Computed values

MgZnGa₂Al₂Te₂Se₆ [P3̄m1, trigonal]
functional: HSE06
calculated least direct gap: 1.71 eV
calculated band gap with spin-orbit coupling: 1.47 eV

copper gallium oxide CuGaO₂ [Pna2₁, orthorhombic]
functional: HSE06
calculated least direct gap: 1.31 eV
calculated band gap with spin-orbit coupling: 1.30 eV
observed: band gap 1.47 eV (powder, diffuse reflectance absorption edge)

sodium calcium cobalt nitride NaCa₂CoN₃ [Cmcm, orthorhombic]
functional: HSE06
calculated least direct gap: 1.49 eV

SnS [P21/c], no spin
functional: r²SCAN+rVV10
calculated least direct gap: 1.28 eV
observed: SnS (Pnma): smallest direct gap 1.23 eV (20 K, photoreflectance)

NaLa₃SiS₃ [I4₁32, cubic]
functional: HSE06
calculated least direct gap: 0.40 eV
calculated band gap with spin-orbit coupling: 0.19 eV

(C₂F₄)₅(C₂IF₃) [P1, triclinic]
functional: HSE06
calculated least direct gap: 4.97 eV
calculated band gap with spin-orbit coupling: 4.93 eV

monoclinic Lu2O3 [C2/m]
functional: r2SCAN
calculated least direct gap: 4.57 eV
observed: Lu2O3 (Ia-3): band gap 5.5 eV

Tm₂O₂Se [P3̄m1, trigonal]
functional: HSE06
remark: 4f levels left out
calculated least direct gap: 3.17 eV
calculated band gap with spin-orbit coupling: 2.91 eV

gallium molybdenum telluride GaMoTe₃ [P3, trigonal]
functional: HSE06
calculated least direct gap: 1.47 eV
calculated band gap with spin-orbit coupling: 1.30 eV

CdSiAs2 [P-4m2]
functional: HSE06
calculated least direct gap: 0.31 eV
observed: CdSiAs2 (chalcopyrite, I-42d): band gap 1.55 eV (298 K, direct)

Y2MoN4 [Pnma]
functional: HSE06
calculated least direct gap: 3.16 eV
calculated band gap with spin-orbit coupling: 3.15 eV
density: 5.15 g/cm³
energy above competing phases: -88 meV/atom

titanium oxide TiO₂ [Pbcn, orthorhombic]
functional: HSE06
calculated least direct gap: 3.90 eV
density: 4.34 g/cm³
energy above competing phases: 36 meV/atom
observed: TiO2 (anatase, I41/amd): smallest direct gap 3.98 eV (experiment quoted from earlier work); TiO2 (rutile, P42/mnm): density 4.25 g/cm³

lithium tantalum oxide Li₃TaO₄ [Pnma, orthorhombic]
functional: r2SCAN
calculated least direct gap: 5.71 eV
observed: Li3TaO4 (alloy, Fm-3m): smallest direct gap 4.95 eV (diffuse reflectance)

TaIO5 [Pm]
functional: HSE06
calculated least direct gap: 3.57 eV

CaPo [Fm3̄m, cubic]
functional: HSE06
calculated least direct gap: 2.41 eV
calculated band gap with spin-orbit coupling: 1.26 eV
density: 5.92 g/cm³
energy above competing phases: -453 meV/atom
observed: density 6.04 g/cm³ (halite type)

TiTaFeCoAs₂ [Pmn2₁, orthorhombic]
functional: r2SCAN
calculated least direct gap: 1.69 eV

PtSnSbS₄Cl₃ [P1̄, triclinic]
functional: HSE06
calculated least direct gap: 2.50 eV

cadmium zinc selenide Cd₂ZnSe₃ [Pnma, orthorhombic]
functional: HSE06
calculated least direct gap: 1.90 eV
calculated band gap with spin-orbit coupling: 1.76 eV
observed: Cd2ZnSe3 (alloy, P63mc): band gap 1.99 eV (295 K, photoluminescence)

Zn₅Sb₄O₁₅ [P3c1, trigonal]
functional: HSE06
calculated least direct gap: 2.12 eV
calculated band gap with spin-orbit coupling: 2.12 eV

bismuthinite (Bi₂S₃) [Pnma, orthorhombic]
functional: HSE06
calculated least direct gap: 2.04 eV
observed: Bi2S3 (Pnma): smallest direct gap 1.7 eV (electrodeposited film)

ordered Hg₀.₂₅Cd₀.₇₅Te [P4̄3m, cubic]
functional: r²SCAN+rVV10
calculated least direct gap: 0.71 eV
observed: Hg0.25Cd0.75Te (alloy, F-43m): optical gap 1.03 eV (film, electrodeposited, annealed at 300 C, optical absorption)

thallium tungsten oxide Tl₄WO₅ [I4, tetragonal]
functional: HSE06
calculated least direct gap: 3.03 eV
calculated band gap with spin-orbit coupling: 2.48 eV

TlBa₆Ru₄NbO₁₈ [P3̄m1, trigonal]
functional: HSE06
calculated least direct gap: 0.71 eV

lead oxide PbO [Im3̄, cubic]
functional: HSE06
calculated least direct gap: 3.55 eV
density: 6.50 g/cm³
energy above competing phases: 58 meV/atom
observed: PbO (P4/nmm): smallest direct gap 2.84 eV (300 K, optical absorption); PbO (phase not stated): density 9.6 g/cm³

WReON₃H₂ [Pm, monoclinic]
functional: HSE06
calculated least direct gap: 2.88 eV

zinc oxide ZnO [Pm3̄n, cubic]
functional: HSE06
calculated least direct gap: 2.70 eV
observed: ZnO (P63mc): band gap 3.34 eV

RhOsSbTeS₂ [P2₁, monoclinic]
functional: HSE06
calculated least direct gap: 1.68 eV
calculated band gap with spin-orbit coupling: 1.12 eV

Cd₂OF₂ [P3̄m1, trigonal]
functional: HSE06+D3
calculated least direct gap: 2.40 eV
calculated band gap with spin-orbit coupling: 2.38 eV
density: 7.13 g/cm³
energy above competing phases: 75 meV/atom

calcium lead fluoride Ca₂PbF₆ [P3̄m1, trigonal]
functional: HSE06
calculated least direct gap: 6.31 eV

Fe₂VO₄(AsO₄) [Pmmn, orthorhombic]
functional: r²SCAN+U
calculated least direct gap: 2.51 eV

chalcopyrite CuGaS₂
functional: HSE06
calculated least direct gap: 2.15 eV
calculated band gap with spin-orbit coupling: 2.14 eV
density: 4.32 g/cm³
energy above competing phases: -103 meV/atom
observed: band gap 2.33 eV, band gap 2.5 eV (10 K, free-exciton photoluminescence), density 4.35 g/cm³ (gallite, calculated from X-ray cell)

lead aluminum oxide PbAl₂O₄ [Ama2, orthorhombic]
functional: HSE06
calculated least direct gap: 5.26 eV
calculated band gap with spin-orbit coupling: 5.00 eV